formula; space group; functional; remark; result; experimental value
BaCoBi2; Cmcm; PET-OMat-S (machine-learned potential); -; "arithmetic mean of the Voigt and Reuss shear moduli 16.80 GPa; aggregate Young's modulus Y (VRH) 44.78 GPa; VRH Poisson's ratio 0.333; longitudinal sound speed in the polycrystalline material 2.782 km s⁻¹; S-wave velocity of the polycrystalline material 1.392 km s⁻¹; θ_D^el 150.6 K"; -
In4B3As7; R3m; PET-OMAD-S (machine-learned potential); -; "arithmetic mean of the Voigt and Reuss shear moduli 27.31 GPa; aggregate Young's modulus Y (VRH) 72.16 GPa; elastic stiffness c11 90.38 GPa; elastic stiffness c12 42.89 GPa; elastic stiffness c13 49.69 GPa; elastic stiffness c33 164.7 GPa"; -
MoMnFeGa; F-43m; PET-OMat-S (machine-learned potential); -; "arithmetic mean of the Voigt and Reuss shear moduli 94.51 GPa; aggregate Young's modulus Y (VRH) 249.5 GPa; elastic stiffness c11 344.0 GPa; elastic stiffness c12 174.6 GPa; elastic stiffness c44 101.7 GPa; VRH Poisson's ratio 0.320"; -
MgPb4S3Se2; I4/mmm; PET-OMAD-S (machine-learned potential); -; "arithmetic mean of the Voigt and Reuss shear moduli 26.54 GPa; aggregate Young's modulus Y (VRH) 66.91 GPa; elastic stiffness c11 82.93 GPa; elastic stiffness c12 51.94 GPa; elastic stiffness c13 8.61 GPa; elastic stiffness c33 115.6 GPa"; -
scandium oxide fluoride (ScOF); R-3m; SevenNet-0 (machine-learned potential); -; "arithmetic mean of the Voigt and Reuss shear moduli 58.48 GPa; aggregate Young's modulus Y (VRH) 152.5 GPa; elastic stiffness c11 231.7 GPa; elastic stiffness c12 98.78 GPa; elastic stiffness c13 104.0 GPa; elastic stiffness c33 134.5 GPa"; -
U2Fe3Al; P63/mmc; SevenNet-0 (machine-learned potential); doubtful: it relaxed to a cell whose proportions differ from the given one's by over 8%; "arithmetic mean of the Voigt and Reuss shear moduli 19.21 GPa; aggregate Young's modulus Y (VRH) 53.81 GPa; elastic stiffness c11 98.68 GPa; elastic stiffness c12 56.44 GPa; elastic stiffness c13 139.6 GPa; elastic stiffness c33 329.8 GPa"; -
Ir2Rh4Al3Cd3; Pmmm; PET-OMat-S (machine-learned potential); -; "arithmetic mean of the Voigt and Reuss shear moduli 78.37 GPa; aggregate Young's modulus Y (VRH) 202.6 GPa; VRH Poisson's ratio 0.293; longitudinal sound speed in the polycrystalline material 4.929 km s⁻¹; S-wave velocity of the polycrystalline material 2.669 km s⁻¹; θ_D^el 357.4 K"; -
ordered Zr0.5Ti0.5Co; Fm-3m; PET-OMat-S (machine-learned potential); -; "arithmetic mean of the Voigt and Reuss shear moduli 51.60 GPa; aggregate Young's modulus Y (VRH) 137.5 GPa; elastic stiffness c11 215.1 GPa; elastic stiffness c12 97.11 GPa; elastic stiffness c44 47.19 GPa; VRH Poisson's ratio 0.332"; -
FeGaSi2; Cmcm; SevenNet-0 (machine-learned potential); -; "arithmetic mean of the Voigt and Reuss shear moduli 40.19 GPa; aggregate Young's modulus Y (VRH) 111.0 GPa; VRH Poisson's ratio 0.381; longitudinal sound speed in the polycrystalline material 6.053 km s⁻¹; S-wave velocity of the polycrystalline material 2.656 km s⁻¹; θ_D^el 377.4 K"; -
Ti5C4N; Immm; MACE-MPA-0 (machine-learned potential); -; "arithmetic mean of the Voigt and Reuss shear moduli 205.9 GPa; aggregate Young's modulus Y (VRH) 497.4 GPa; VRH Poisson's ratio 0.208; longitudinal sound speed in the polycrystalline material 10.59 km s⁻¹; S-wave velocity of the polycrystalline material 6.431 km s⁻¹; θ_D^el 980.2 K"; -
ordered TiNBr0.5I0.5; Pmm2; rev-vdW-DF2; -; "arithmetic mean of the Voigt and Reuss shear moduli 31.63 GPa; aggregate Young's modulus Y (VRH) 76.80 GPa; VRH Poisson's ratio 0.214"; -
YAg2Si2; I4/mmm; PET-OMAD-S (machine-learned potential); -; "arithmetic mean of the Voigt and Reuss shear moduli 47.98 GPa; aggregate Young's modulus Y (VRH) 125.0 GPa; elastic stiffness c11 158.9 GPa; elastic stiffness c12 66.10 GPa; elastic stiffness c13 81.83 GPa; elastic stiffness c33 176.2 GPa"; -
NbIr2; Cmcm; SevenNet-0 (machine-learned potential); doubtful: it relaxed to a cell whose proportions differ from the given one's by over 8%; "arithmetic mean of the Voigt and Reuss shear moduli 46.62 GPa; aggregate Young's modulus Y (VRH) 132.6 GPa; VRH Poisson's ratio 0.422; longitudinal sound speed in the polycrystalline material 4.529 km s⁻¹; S-wave velocity of the polycrystalline material 1.662 km s⁻¹; θ_D^el 224.6 K"; -
TaPt6Ga; P4/mmm; PET-MAD-S 1.6 (machine-learned potential); -; "arithmetic mean of the Voigt and Reuss shear moduli 85.31 GPa; aggregate Young's modulus Y (VRH) 223.5 GPa; elastic stiffness c11 306.2 GPa; elastic stiffness c12 141.9 GPa; elastic stiffness c13 145.8 GPa; elastic stiffness c33 287.0 GPa"; -
magnesium metasilicate post-perovskite; Cmcm; PBEsol; -; "arithmetic mean of the Voigt and Reuss shear moduli 122.2 GPa; aggregate Young's modulus Y (VRH) 307.9 GPa; VRH Poisson's ratio 0.260; longitudinal sound speed in the polycrystalline material 9.607 km s⁻¹; S-wave velocity of the polycrystalline material 5.475 km s⁻¹"; "MgSiO3 (Pbca): Poisson's ratio 0.215 (295 K, Voigt-Reuss-Hill average of measured elastic constants); MgSiO3 (Pnma): transverse speed of sound 6.56 km/s (isotropic average of Brillouin elastic constants); MgSiO3 (orthorhombic perovskite, Pnma): shear modulus 184 GPa; MgSiO3 (perovskite, Pnma): longitudinal speed of sound 10.94 km/s (298 K, isotropic average); MgSiO3 (phase not stated): Young's modulus 90 GPa (ceramic)"
Mg2Co3Ga; R-3m; SevenNet-l3i5 (machine-learned potential); -; "arithmetic mean of the Voigt and Reuss shear moduli 40.18 GPa; aggregate Young's modulus Y (VRH) 106.8 GPa; elastic stiffness c11 164.7 GPa; elastic stiffness c12 77.25 GPa; elastic stiffness c13 72.74 GPa; elastic stiffness c33 163.3 GPa"; -